hexagonal VCu3 (space group P6_3/mmc, No. 194)
functional: DFT (r2SCAN)
remark: not the ground state
density: 8.088 g/cm^3
average nearest-neighbour interatomic distance: 2.569 Å
a-axis length: 5.216 Å
unit cell dimension c: 4.209 Å
average of the 12 shortest interatomic distances from the Cu site: 2.595 Å

MnRuRhGa (space group R3m)
functional: DFT (PBEsol)
a-axis length: 4.203 Å
unit cell dimension c: 10.29 Å
density: 10.40 g/cm^3
average nearest-neighbour interatomic distance: 2.564 Å
shortest Ru nearest-neighbour distance: 2.557 Å
maximum distance from Ru to its first-shell neighbors: 2.580 Å

Hf3Zr3PtCu (space group R3)
functional: DFT (PBEsol)
calculated bandgap energy: 0.00 eV

W2MoS4Te2 (space group P3m1)
functional: rMGGAC
remark: doubtful: the gap is so narrow that the bands may be crossed or inverted
calculated minimum direct energy gap: 0.505 eV

monoclinic HgAlInSe2Te2 (space group C2, No. 5)
functional: DFT (r2SCAN)
heat of formation: -0.57 eV/atom

ZrTeSe4 (space group C2/m)
functional: r2SCAN+D3(BJ)
average of the 6 shortest interatomic distances from the Zr site: 2.708 Å

rhombohedral Mg2HgZn2Se5 (space group R3m, No. 160)
functional: hybrid DFT (HSE06)
calculated minimum direct energy gap: 1.502 eV

chalcopyrite ZnSiAs2, under uniaxial strain of +3.6% in the [001] direction, other dimensions fixed
functional: DFT (PBEsol)
conduction-band effective mass: 0.06 mₑ

C4N5Se3 (space group P-1)
functional: r2SCAN+D3(BJ)
density: 3.369 g/cm^3
average nearest-neighbour interatomic distance: 1.475 Å
a-axis length: 4.269 Å
lattice constant b: 8.585 Å
unit cell dimension c: 10.14 Å
average of the 2 shortest interatomic distances from the Se site: 1.819 Å

triclinic C6H6N4O2 (space group P-1, No. 2), -1% (100) biaxial strain
functional: r2SCAN+D3(BJ)
atomic volume: 8.9 Å3/atom
experimental value: unstrained C6H6N4O2 (P-1): volume = 9.31 Å³/atom (153 K, diffraction)

monoclinic Zn2SO4 (space group P2/c, No. 13)
functional: DFT (r2SCAN)
direction-averaged hole mass m_h (harmonic mean): 0.692 mₑ

orthorhombic Ti3TaC3 (space group Cmcm, No. 63)
functional: BLYP
remark: doubtful: it includes the strain energy of another functional's geometry
heat of formation: -0.86 eV/atom

Au2InO4 (space group I41/a)
functional: MACE-MPA-0 (machine-learned potential)
G_Hill: 40.01 GPa
Hill-averaged Young's modulus: 108.0 GPa
single-crystal elastic constant C11: 199.4 GPa
single-crystal elastic constant C12: 103.4 GPa
single-crystal elastic constant C13: 79.01 GPa
single-crystal elastic constant C33: 164.3 GPa

orthorhombic TaB (space group Pnma, No. 62)
functional: DFT (LDA)
near-Fermi-level density of states (DOS, window half-width ≈ 0.2 eV): 0.195 states/eV per atom

tetragonal ordered Sr0.5Ca0.5Te2 (space group P4/nbm, No. 125)
functional: hybrid DFT (HSE06)
atomic volume: 33.1 Å3/atom

orthorhombic ordered Mg0.25Cd0.75O (space group Pmmm, No. 47), -1.5% (001) biaxial strain
functional: HSE12s
calculated minimum direct energy gap: 1.781 eV